DFT results

Calculations on ScAlN2 (P4/mmm) (at 6 GPa) with SevenNet-0 (machine-learned potential) yield a shear modulus (VRH average) of 148.3 GPa, a VRH Young's modulus of 376.5 GPa, a c11 of 492.0 GPa, a c12 of 188.1 GPa, a c13 of 157.2 GPa and a c33 of 462.3 GPa.
Calculations on Ru3NiSi8 (R-3m, #166) with PET-OMat-S (machine-learned potential) yield a K0 of 157 GPa.
With DFT-PBE, we obtain for MoReTe4 (P-6m2, #187) (remark: doubtful: it includes the strain energy of another functional's geometry) a formation energy of 0.05 eV/atom.
With DFT-PBEsol, we obtain for MnFe2Ni9 (P-3m1, #164) (+0.75% uniaxial strain along [1-100]) a V/N of 10.7 Å³/atom.
With optB88-vdW, we obtain for K3NaSe2O6 (P-3, #147) a computed VBM–CBM gap of 4.42 eV.
Calculations on Ba2TiSi2O8 (P4bm, #100) (+1.5% biaxial strain in the (001) plane) with DFT (r2SCAN) (remark: doubtful) yield a harmonic mean of the directional hole effective masses of 2.613 m0.
With DFT-PBEsol, we obtain for CoPdNi2Si8 (Cm, #8) an average DOS within approximately ±0.4 eV of the Fermi level of 0.221 states/eV per atom.
With PBE+D3(BJ)+SOC, we obtain for rubidium tin bromide (RbSnBr3) (Pm-3m, #221) (-1% biaxial strain in the (111) plane) (remark: doubtful: the gap is so narrow that the bands may be inverted) a harmonic mean of the directional hole effective masses of 0.041 m0.
Calculations on IrAl2 (P4/mmm) (+1% uniaxial strain along [110]) with RPBE yield a lowest ω_opt(Γ) (< 0 if imaginary) of 182.0 cm⁻¹.
With DFT-PBEsol, we obtain for Co6ZrSiGe5 (P6mm, #183) a V/N of 12.6 Å³/atom.
Calculations on Li2IrIn (F-43m, #216) (at 5 GPa) with DFT-PBE yield a V/N of 15.1 Å³/atom. Experiment gives Li2IrIn (Fm-3m) at ambient pressure a volume of 17.01 Å³/atom (diffraction).
With MACE-MPA-0 (machine-learned potential), we obtain for Hf3Zr2TiN6 (Cm, #8) a shear modulus (VRH average) of 133.7 GPa, a VRH Young's modulus of 343.8 GPa, a Poisson's ratio (Voigt–Reuss–Hill average) of 0.285, a speed of sound (longitudinal, polycrystalline) of 6.614 km s⁻¹, a polycrystalline shear wave velocity of 3.626 km s⁻¹ and a Debye temperature from elastic constants of 532.3 K.
With DFT-PBEsol, we obtain for SrFe2PbO6 (P4/mmm) (remark: doubtful: it includes the strain energy of another functional's geometry) a formation energy of -1.66 eV/atom.
Calculations on WMo3 (R-3m) (+1.2% uniaxial strain along [1-100]) with DFT-PBE yield a lattice constant a of 9.033 Å, a unit-cell edge length c of 2.735 Å, a theoretical density of 12.25 g/cc, an avg. NN distance rNN of 2.735 Å, a shortest W–neighbor distance in the first coordination shell of 2.735 Å and a distance from W to its farthest first-shell neighbor of 2.773 Å.
With DFT (LDA), we obtain for MoAs2 (C2/m) a V/N of 16.3 Å³/atom. As measured, MoAs2 (C2) has a volume of 16.77 Å³/atom (diffraction).
With DFT-PBEsol, we obtain for Li4MnCo3O8 (R-3m, #166) a net magnetization of 0.13 Bohr magnetons per atom.
With PET-OMat-S (machine-learned potential), we obtain for C15 NbCo2 (Fd-3m) (-3% biaxial strain in the (001) plane) a strain energy per atom of 27.12 meV per atom and an avg. in-plane stress (+ = tension) of -11.97 GPa.
With DFT-PBE, we obtain for α-tungsten carbide (-2% biaxial strain in the (0001) plane) a computed VBM–CBM gap of 0.00 eV. As measured, unstrained WC (P-6m2) has a band gap of 0 eV (a metal, no gap).
Calculations on Na4RuIrO6 (C2, #5) (at 4 GPa) with DFT-PBEsol yield a highest spin moment of any atom of 1.151 μB.
With BLYP, we obtain for α-chromia (remark: doubtful) an electron effective mass of 3.52 m0.
With DFT (LDA), we obtain for CeZnSbO (P4/nmm, #129) a net magnetization of 0.24 Bohr magnetons per atom.
With PET-MAD-S 1.6 (machine-learned potential), we obtain for rock-salt ScN (Fm-3m) (+2.4% biaxial strain in the (001) plane) (remark: without LO-TO splitting) an ω_max(Γ) of 396 cm⁻¹. Measurements on ScN (Fm-3m) find a highest zone-centre phonon of 340.7 cm⁻¹ (film, spectroscopic ellipsometry).
Calculations on MoCo2 (Fd-3m, #227) with DFT-PBEsol yield a lowest ω_opt(Γ) (< 0 if imaginary) of 31.56 cm⁻¹.
Calculations on HfSnSSe3 (P3m1) with DFT (r2SCAN) (remark: doubtful: it includes the strain energy of another functional's geometry) yield a formation energy of -1.00 eV/atom.
Calculations on Mn2Sb2Te5 (P-3m1, #164) (spins alternating (10-11) planes) with rev-vdW-DF2 yield a net magnetization of 0.00 Bohr magnetons per atom.
With PET-MAD-S 1.6 (machine-learned potential), we obtain for Hf4CN2 (I-4m2) (-0.8% biaxial strain in the (100) plane) a V/N of 13.3 Å³/atom.
Calculations on ZrMo3Se3Te5 (Pm) (+2.25% biaxial strain in the (001) plane) with PBE+D3(BJ) yield a lattice constant a of 6.534 Å, a unit-cell edge length b of 3.438 Å, a unit-cell edge length c of 12.71 Å, a theoretical density of 7.329 g/cc, an avg. NN distance rNN of 2.652 Å and a shortest Mo–neighbor distance in the first coordination shell of 2.521 Å.
Calculations on ordered Sn0.5Ge0.5 (C2/m, #12) with GFN1-xTB (tight binding) yield a lowest ω_opt(Γ) (< 0 if imaginary) of 16.69 cm⁻¹.
With DFT-PBEsol, we obtain for Pb2TiNbO6 (P4/mmm, #123) (at 10 GPa) a computed VBM–CBM gap of 0.00 eV.
With MACE-MPA-0 (machine-learned potential), we obtain for NaGdGa6 (P4/mmm) a c44 of 25.85 GPa, a Poisson's ratio (Voigt–Reuss–Hill average) of 0.266, a speed of sound (longitudinal, polycrystalline) of 3.536 km s⁻¹, a polycrystalline shear wave velocity of 1.996 km s⁻¹ and a Debye temperature from elastic constants of 245.0 K.
With DFT-PBE, we obtain for CSi3 (P-4m2, #115) an average DOS within approximately ±0.2 eV of the Fermi level of 0.135 states/eV per atom.
Calculations on AgGaSTe (R3m, #160) with SevenNet-l3i5 (machine-learned potential) yield a formation energy of -0.18 eV/atom.